Simulation summary

CoMgNi<sub>3</sub>O<sub>8</sub> (No. 166) | HSE | cell volume per atom 10.0 A^3/atom
S (No. 20) | rev-vdW-DF2 | cell volume per atom 24.1 A^3/atom [lab value: S (Fddd): volume 25.32 Å³/atom (diffraction)]
Hg<sub>2</sub>S<sub>2</sub>SeZn (No. 36) | PET-OMat-S (machine-learned potential) | cell volume per atom 25.7 A^3/atom
CoCu (No. 51) | HSE (remark: doubtful) | cell volume per atom 12.2 A^3/atom
PtAuO2 (P2/m), -2% uniaxial strain along [001] | SevenNet-0 (machine-learned potential) | cell volume per atom 14.6 A^3/atom
In5AlB2N8 (P3m1), at 3 GPa | r²SCAN | cell volume per atom 12.4 A^3/atom
Li3CrH6 (C2/m) | HSEsol | cell volume per atom 8.1 A^3/atom
PbZnSSe (P63mc) | GGA-PBEsol | cell volume per atom 27.6 A^3/atom
LiMnO<sub>4</sub> (No. 63) | r²SCAN | cell volume per atom 11.8 A^3/atom [lab value: volume 12.27 Å³/atom (diffraction)]
MnO<sub>6</sub>SrW (No. 149) | SevenNet-l3i5 (machine-learned potential) | cell volume per atom 13.9 A^3/atom
Pb3Hg3S4Te2 (P3m1) | r²SCAN | cell volume per atom 34.1 A^3/atom
CrN<sub>3</sub>NbZr (No. 107) | GGA-PBEsol | cell volume per atom 10.5 A^3/atom